DFT results

At the PBEsol level, a (001)-oriented surface of HfNbN$_{2}$ [Pmmn] (10.5-Å-thick slab) shows a surface energy of 2.47 J/m2.

At the r2SCAN level, Sb substituting for Sn (site 1 of 4) in Sn2Si5 [R3m] (1 in 12) shows a substitution energy of 0.66 eV.

According to PBEsol, a (110)-cut slab of MgRh (with a thickness of about 11 Å) has a lattice constant a of 3.083 Å, a lattice constant b of 4.360 Å, a mean distance to the nearest neighbour of 2.639 Å and a height between the outermost atoms of 8.918 Å.

According to r2SCAN, N on the C site (N$_\text{C}$) (site 3 of 3) in Zr$_{3}$Ta$_{2}$C$_{5}$ [R$\bar{3}$m] (doped with 20% nitrogen) has a density of states within about 0.4 eV of the Fermi level of 0.254 states/eV per atom.

At the r2SCAN level, the (11-20) surface of InGaAsSb [R3m] (4.4 Å film) shows an ionization energy of 5.27 eV.

According to PBE, Y$_{9}$ScIn$_{2}$N$_{12}$ [C2/m] has an energy of formation of -1.39 eV/atom.

According to PBE, tungsten ditelluride (WTe$_{2}$) [R3m] has a calculated band gap of 0.90 eV. In experiments on WTe2 (Pmn21), the band gap is 0.07 eV (nanostructure, 1 layer, micro-focus laser ARPES at 30-40 K).

According to r2SCAN, Li$_{4}$Se$_{3}$S [P3m1] has a mean electron mass of 0.36 m_e.